Simulation summary

Within DFT (r2SCAN), Al$_{2}$W$_{3}$N$_{6}$ (space group No. 193) is found to have a mean linear thermal expansion at 300 K in the full quasi-harmonic approximation by r2SCAN of 4.7 10⁻⁶/K, a share of the positive part of the expansion at 300 K that modes with a negative Grüneisen parameter cancel, by r2SCAN of 0.00 %, a lowest thermal expansion in any direction at 300 K by r2SCAN of 4.4 10⁻⁶/K and a highest thermal expansion in any direction at 300 K by r2SCAN of 5.1 10⁻⁶/K.

Ba$_{4}$Sc$_{3}$TcO$_{12}$ (space group No. 229) was studied in DFT (r2SCAN), where its mean linear thermal expansion at 300 K in the full quasi-harmonic approximation by r2SCAN equals 10.2 10⁻⁶/K and its share of the positive part of the expansion at 300 K that modes with a negative Grüneisen parameter cancel, by r2SCAN equals 0.00 %.

Na2GeO3 (space group Cmc21) was studied in DFT (r2SCAN), where its mean linear thermal expansion at 300 K in the full quasi-harmonic approximation by r2SCAN equals 17.5 10⁻⁶/K and its share of the positive part of the expansion at 300 K that modes with a negative Grüneisen parameter cancel, by r2SCAN equals 4 %.

LuAlO$_{3}$ perovskite was studied in DFT (r2SCAN), where its mean linear thermal expansion at 300 K in the full quasi-harmonic approximation by r2SCAN equals 7.3 10⁻⁶/K and its share of the positive part of the expansion at 300 K that modes with a negative Grüneisen parameter cancel, by r2SCAN equals 0.00 %.

CsLi$_{2}$TlTiO$_{4}$ (space group No. 46) was studied in r2SCAN+rVV10, where its mean linear thermal expansion at 300 K in the full quasi-harmonic approximation by r2SCAN equals 17.9 10⁻⁶/K and its share of the positive part of the expansion at 300 K that modes with a negative Grüneisen parameter cancel, by r2SCAN equals 0.00 %.

Within DFT (r2SCAN), Sc$_{2}$Ir$_{3}$Al$_{9}$ (space group No. 15) is found to have a mean linear thermal expansion at 300 K in the full quasi-harmonic approximation by r2SCAN of 8.6 10⁻⁶/K and a share of the positive part of the expansion at 300 K that modes with a negative Grüneisen parameter cancel, by r2SCAN of 0.00 %.

Na2Ti4O9 (space group C2/m) was studied in DFT (r2SCAN), where its mean linear thermal expansion at 300 K in the full quasi-harmonic approximation by r2SCAN equals 8.6 10⁻⁶/K and its share of the positive part of the expansion at 300 K that modes with a negative Grüneisen parameter cancel, by r2SCAN equals 11 %.

LiAl$_{3}$ (space group No. 194) was studied in DFT (r2SCAN), where its mean linear thermal expansion at 300 K in the full quasi-harmonic approximation by r2SCAN equals 21.7 10⁻⁶/K and its share of the positive part of the expansion at 300 K that modes with a negative Grüneisen parameter cancel, by r2SCAN equals 0.00 %.

WTc2Si (space group Fm-3m) was studied in DFT (r2SCAN), where its mean linear thermal expansion at 300 K in the full quasi-harmonic approximation by r2SCAN equals 6.8 10⁻⁶/K and its share of the positive part of the expansion at 300 K that modes with a negative Grüneisen parameter cancel, by r2SCAN equals 0.00 %.

Ti2NbAu2B4 (space group P-3) was studied in DFT (r2SCAN), where its mean linear thermal expansion at 300 K in the full quasi-harmonic approximation by r2SCAN equals 9.5 10⁻⁶/K and its share of the positive part of the expansion at 300 K that modes with a negative Grüneisen parameter cancel, by r2SCAN equals 0.00 %.

Within DFT (r2SCAN), Ta$_{4}$BeSi$_{3}$As$_{4}$ (space group No. 111) is found to have a mean linear thermal expansion at 300 K in the full quasi-harmonic approximation by r2SCAN of 7.5 10⁻⁶/K, a share of the positive part of the expansion at 300 K that modes with a negative Grüneisen parameter cancel, by r2SCAN of 0.00 %, a lowest thermal expansion in any direction at 300 K by r2SCAN of 6.7 10⁻⁶/K and a highest thermal expansion in any direction at 300 K by r2SCAN of 7.6 10⁻⁶/K.

Within DFT (r2SCAN), MnO2 (space group Pbca) is found to have a mean linear thermal expansion at 300 K in the full quasi-harmonic approximation by r2SCAN of 4.9 10⁻⁶/K and a share of the positive part of the expansion at 300 K that modes with a negative Grüneisen parameter cancel, by r2SCAN of 1 %. When MnO2 (P42/mnm) is measured, the linear thermal expansion coefficient is 8.53 10⁻⁶/K (powder, 298 to 673 K, high-temperature in situ X-ray diffraction in air).